First-principles data

compound & symmetry & theory & r2SCAN gap with the coupling [eV] & measured \\
\hline
MgTa$_{2}$O$_{6}$ (magnesium tantalate) & Pbcn & r2SCAN + SOC & 4.65 & MgTa2O6 (P42/mnm): optical gap 4.28 eV (at an unstated temperature, from the absorption edge in transmission, on a single crystal) \\
C$_{12}$H$_{12}$FNO$_{3}$ & P$\bar{1}$ & r2SCAN + SOC & 2.53 & - \\
InHCl$_{4}$ & C2/c & r2SCAN + SOC & 4.34 & - \\
C$_{15}$H$_{8}$Br$_{2}$N$_{2}$ & P$\bar{1}$ & r2SCAN + SOC & 2.48 & - \\
V$_{2}$Sr$_{2}$BaO$_{8}$ & R$\bar{3}$m & r2SCAN + SOC & 4.11 & - \\
C$_{8}$H$_{4}$Cl$_{2}$N$_{2}$ & C2/c & r2SCAN + SOC & 2.71 & - \\
TaBi$_{2}$AgO$_{6}$ & P2$_{1}$/c & r2SCAN + SOC & 2.17 & - \\
C$_{14}$H$_{10}$ClN$_{3}$Pt & C2/c & r2SCAN + SOC & 1.96 & - \\
PtTeCl$_{2}$ & P$\bar{1}$ & r2SCAN + SOC & 1.28 & - \\
Sr$_{3}$AsBrCl$_{2}$ & P4/mmm & r2SCAN + SOC & 1.77 & - \\
CsKRe2O8 & R-3m & r2SCAN + SOC & 4.84 & - \\
BaSCl & Immm & r2SCAN + SOC & 2.61 & - \\
AlCsP$_{2}$Se$_{2}$S$_{5}$ & C2 & r2SCAN + SOC & 2.51 & - \\
LaB$_{2}$O$_{4}$F & Pbca & r2SCAN + SOC & 5.84 & - \\
GeB$_{3}$ & Imma & r2SCAN + SOC & 1.87 & - \\
SnGa$_{2}$BaS$_{6}$ & C2/c & r2SCAN + SOC & 0.75 & - \\
Rb2AlF5 & P4/mmm & r2SCAN + SOC & 7.15 & - \\
SnMg$_{3}$Te$_{4}$ & I$\bar{4}$2m & r2SCAN + SOC & 1.12 & - \\
RaB$_{2}$C$_{2}$ & I4/mcm & r2SCAN + SOC & 0.13 & - \\
VTlK$_{2}$Te$_{4}$ & I$\bar{4}$2m & r2SCAN + SOC & 0.78 & - \\
Ba(SCN)Cl·H$_{2}$O & Pnma & r2SCAN + SOC & 5.31 & - \\
CsRbB$_{2}$F$_{8}$ & R$\bar{3}$m & r2SCAN + SOC & 8.73 & - \\
SnZnCaBa & F$\bar{4}$3m & r2SCAN + SOC & 0.16 & - \\
AlPSeS$_{3}$ & P1 & r2SCAN + SOC & 2.34 & - \\
C$_{12}$H$_{12}$N$_{2}$O$_{4}$S$_{2}$ & C2/c & r2SCAN + SOC & 2.51 & - \\
C5H11NO & Fdd2 & r2SCAN + SOC & 5.21 & - \\
BiOF (bismuth oxyfluoride) & Pnma & r2SCAN + SOC & 3.40 & BiOF (P4/nmm): band gap 3.4 eV \\
V$_{3}$Ba$_{5}$O$_{12}$F apatite & - & r2SCAN + SOC & 4.45 & - \\
Ba$_{2}$YC$_{2}$O$_{6}$F$_{3}$ & Pbcn & r2SCAN + SOC & 6.08 & - \\
NpK$_{5}$O$_{6}$ & C2/m & r2SCAN + SOC & 1.28 & - \\
CsInF$_{4}$·2H$_{2}$O & C2/c & r2SCAN + SOC & 5.90 & - \\
SnCa$_{3}$Se$_{4}$ & P4/mmm & r2SCAN + SOC & 0.46 & - \\